HSE06 gives BaCaSn (Pnma) a volume of 38.4 A^3/atom.

HSE06 predicts that PdCs₂C₂ (No. 164) has a volume of 29.9 A^3/atom. Experiment gives it a volume of 29.02 Å³/atom (diffraction).

PBEsol predicts that Pb₃SnLa₄O₄ (No. 107) has a volume of 23.3 A^3/atom.

r2SCAN predicts that SnPtCa₂ (No. 123) has a volume of 24.4 A^3/atom.